DFT results

When double perovskite Ba2MgWO6 (space group Fm-3m) is calculated with PBEsol, the theoretical smallest direct gap is 2.923 eV.

When RbTlP (space group C2/m) is calculated with r²SCAN (remark: doubtful: the gap is so narrow that the bands may be crossed or inverted), the theoretical smallest direct gap is 0.233 eV.

We ran GW (G₀W₀@PBE) on YNbNi₂Sn₂ (space group R3m) and found that its theoretical smallest direct gap is 1.167 eV.

When In₂Al₃P₂Sb₃ (space group R3m) is calculated with HSE06, the theoretical smallest direct gap is 0.416 eV.

We ran PBE0 on Mg₂SiS₄ (space group P3̄m1) and found that its theoretical smallest direct gap is 4.093 eV.

We ran HSE06 on 3R-silver aluminate and found that its theoretical smallest direct gap is 4.196 eV and its median energy of the optical transitions is 6.886 eV.

When hexagonal lithium peroxide is calculated with GW (G₀W₀@HSE06), the theoretical smallest direct gap is 6.728 eV. In the lab, LiO (P63/mmc) shows an optical gap of 3.0 eV (powder, 295 K, UV/Vis diffuse reflectance).

We ran r²SCAN on wurtzite-stannite Cu2HgGeS4 (space group Pmn21) (+2.25% biaxial strain in the (010) plane) and found that its theoretical smallest direct gap is 0.207 eV. When unstrained Cu2HgGeS4 (high-temperature orthorhombic, Pmn21) is measured, the band gap is 1.6 eV.

We ran WC on Cu₂CaGeTe₄ (space group I4̄2m) and found that its theoretical smallest direct gap is 0.590 eV.

When Nb₂Re₂S₇Te (space group Pm) is calculated with HSE06+D3(BJ), the theoretical smallest direct gap is 1.679 eV and the hole mass (harmonic mean over directions) is 1.432 m_e.

We ran HSE06 on Na₂TlBr₃ (space group Immm) and found that its theoretical smallest direct gap is 3.984 eV.

When C₆H₁₂Te₂ (space group P1̄) is calculated with r²SCAN+D3(BJ)+SOC, the theoretical smallest direct gap is 1.228 eV.

We ran GLLB-SC on zinc telluride (space group P6₄22) (at 2 GPa) and found that its theoretical smallest direct gap is 0.978 eV. Experiment gives ZnTe (F-43m) at ambient pressure a band gap of 2.26 eV.

When RbAlAsH (space group P63mc) (on the lattice of RbAlPH) is calculated with LDA, the theoretical smallest direct gap is 2.293 eV.

We ran PBEsol on NaFeAlH₆ (space group P312) (-0.75% biaxial strain in the (0001) plane) and found that its theoretical smallest direct gap is 1.353 eV.

We ran DD-PBE0 on C2F4 (space group P21/c) and found that its theoretical smallest direct gap is 9.749 eV.

We ran DD-RSH-CAM on indium vanadate (space group I4₁/a) (on the lattice of ScVO4) and found that its theoretical smallest direct gap is 4.257 eV.

We ran rev-vdW-DF2 on AlSCl (space group R3m) (+1.6% uniaxial strain along [11-20], other dimensions held) and found that its theoretical smallest direct gap is 3.622 eV.

When Zn₂Hg₂SSe₃ (space group P3m1) (on the lattice of Cd2Hg2SSe3) is calculated with HSE06, the theoretical smallest direct gap is 0.599 eV.

We ran BLYP on InAlPAs (space group P3m1) and found that its theoretical smallest direct gap is 0.302 eV.

We ran evGW@r²SCAN on Cd₃Hg₂S₅ (space group Imm2) and found that its theoretical smallest direct gap is 1.164 eV.

We ran HLE17 on thiourea (CH₄N₂S) phase VI (at 2 GPa) and found that its theoretical smallest direct gap is 3.631 eV.

We ran HSE06 on Ga2Al2SbAs3 (space group P3m1) and found that its theoretical smallest direct gap is 0.777 eV.

When La₂GeCl₂ (space group R3̄m) (+0.8% biaxial strain in the (0001) plane) is calculated with PBEsol+D3(BJ), the theoretical smallest direct gap is 0.500 eV.

We ran optB88-vdW on CdI2-type nickel dioxide (+1.6% uniaxial strain along [1-100]) (remark: doubtful: it relaxed to a cell whose proportions differ from the given one's by over 8%) and found that its theoretical smallest direct gap is 0.994 eV.

We ran r²SCAN+rVV10 on krypton (space group Im3̄m) (at 1.5 GPa) and found that its theoretical smallest direct gap is 8.123 eV. Experimentally, Kr (solid, Fm-3m) at ambient pressure has a band gap of 11.7 eV (20 K, optical absorption).

We ran evGW0@r²SCAN on Li7TaO6 (space group R3) (+0.5% biaxial strain in the (10-10) plane) and found that its theoretical smallest direct gap is 7.611 eV.

When MnBGe (space group P2₁/m) is calculated with HSE06 (remark: doubtful), the theoretical smallest direct gap is 0.640 eV.

When Fr₃HI₂ (space group P3̄m1) is calculated with HSEsol, the theoretical smallest direct gap is 3.730 eV, the shear modulus (Hill average) is 4.23 GPa, the Young's modulus (Hill average) is 10.92 GPa, the elastic constant C11 is 12.27 GPa, the elastic constant C12 is 5.81 GPa and the elastic constant C13 is 7.20 GPa.

We ran HSE06 on Rb₂Pb₂AsP (space group R3m) and found that its theoretical smallest direct gap is 0.911 eV and its hole mass (harmonic mean over directions) is 0.412 m_e.

When Ga₂AlB₂N₅ (space group Imm2) is calculated with mBJ, the theoretical smallest direct gap is 4.224 eV.

We ran PBEsol0 on helium (space group Fm3̄m) (at 4 GPa) and found that its theoretical smallest direct gap is 22.34 eV.